DFT results

Calculations on LiNbFeSn (F-43m) (+1% biaxial strain in the (001) plane) with DFT (PBEsol) yield an energy relative to the unstrained cell of 2.223 meV/atom and a mean in-plane stress, positive in tension of 2.674 GPa.

Calculations on filled β-cristobalite-type TaCsN2 with mBJ yield an electron effective mass of 0.44 m_e.

Calculations on tetragonal Ni2Mo3W3 (P4mm) with hybrid DFT (HSE06) yield a volume of 14.3 Å³/atom.

With PET-MAD-S 1.6 (machine-learned potential), we obtain for orthorhombic InMgF5 (Immm) a volume of 13.6 Å³/atom.

Calculations on trigonal Al2ScLaO6 (P-3m1) with MACE-MPA-0 (machine-learned potential) yield a volume of 12.0 Å³/atom.

With DFT (PBEsol), we obtain for rhombohedral SnPb4S5 (R-3m) (+2.25% shear strain between [11-20] and [1-100]) an energy relative to the unstrained cell of 1.416 meV/atom and a shear stress of 0.795 GPa.

With DFT-LDA, we obtain for cubic MgCu3 (Pm-3m) (remark: without LO-TO splitting) a highest zone-center phonon of 343 cm-1.

With AM05, we obtain for Zr4Pd4Cu4Ga2AlIn (I-42m) (remark: doubtful: it includes the strain energy of another functional's geometry) a formation energy of -0.56 eV/atom.

With DFT (PBEsol), we obtain for trigonal PbHgSe (P3m1) (on the lattice of HgSnSe) a mean distance to the nearest neighbour of 2.923 Å and a mean distance from the Pb site to its 6 nearest neighbours of 3.007 Å.

Calculations on orthorhombic Ba3Ge2Si2 (Immm) (at 4.5 GPa) with PET-OMat-S (machine-learned potential) yield a volume of 27.2 Å³/atom.

With HSEsol, we obtain for cubic LaN2 (Fm-3m) (remark: doubtful: the cell is unstable against strain in DFT) an elastic constant C11 of -174.7 GPa, an elastic constant C12 of 255.8 GPa and an elastic constant C44 of 39.82 GPa.

Calculations on Th3P4-type U3Sb4 (+2.4% biaxial strain in the (111) plane) with PET-OMat-S+D3(BJ) (machine-learned potential) yield a volume of 26.3 Å³/atom. When unstrained U3Sb4 (I-43d) is measured, the volume is 26.87 Å³/atom (diffraction).